Simulation summary

Q: What does r2SCAN give for cubic K3 O12 V3 Y2 (Ia-3d)?
A: The static dielectric constant is 10.6.

Q: What does r2SCAN give for tetragonal Ru2 Sn1 Ta1 (I4/mmm)?
A: The formation energy is -0.32 eV/atom.

Task: estimate the HSE06 result for monoclinic Au1 Na1 S2 (C2/m).
Answer: calculated least direct gap 2.03 eV

Q: What does r2SCAN give for cubic Au1 Bi1 Ca1 (F-43m)?
A: The formation energy is -0.81 eV/atom.

Task: estimate the r2SCAN result for delafossite CoPdO2 (R-3m).
Answer: volume 10.2 Å³/atom

Task: estimate the r2SCAN result for tetragonal Ca5 Ge3 (I4/mcm).
Answer: spin polarisation of the current, negative for the minority spin 0.0 %, lowest plasma frequency of any direction 0.77 eV, highest plasma frequency of any direction 0.79 eV, resistivity times mean free path 186.3 10⁻¹⁶ Ω m², resistivity times mean free path, along the best axis 166.3 10⁻¹⁶ Ω m² and resistivity times mean free path, along the worst axis 198.2 10⁻¹⁶ Ω m²

Task: estimate the r2SCAN result for tetragonal Li1 Mn1 Sb1 (P4/nmm).
Answer: formation energy -0.52 eV/atom

Task: estimate the r2SCAN result for rhombohedral Na1 O4 Sc1 Zn2 (R-3m).
Answer: mean electron effective mass 0.35 m_e

Task: estimate the r2SCAN result for cubic Pb7 Rh3 (Im-3m).
Answer: density 12.31 g/cm³, energy above competing phases 7 meV/atom, cohesive energy 3.71 eV/atom and states at Fermi level 0.69 per eV per atom

Task: estimate the r²SCAN, of the electrons alone, at long wavelengths result for ZnMoO4 (P-1).
Answer: refractive index 1.883 and birefringence 0.063

Experiment gives TiO(SO4) (Pnma) a volume of 12.95 Å³/atom (298 K, diffraction).
Q: What does r²SCAN+rVV10 give for orthorhombic titanium(IV) oxysulfate (TiO(SO4)) (Pnma)?
A: The volume is 11.8 Å³/atom.

Q: What does r²SCAN+rVV10 give for monoclinic Ge2 Pd1 S2 Se2 (P2/m)?
A: The volume is 23.2 Å³/atom.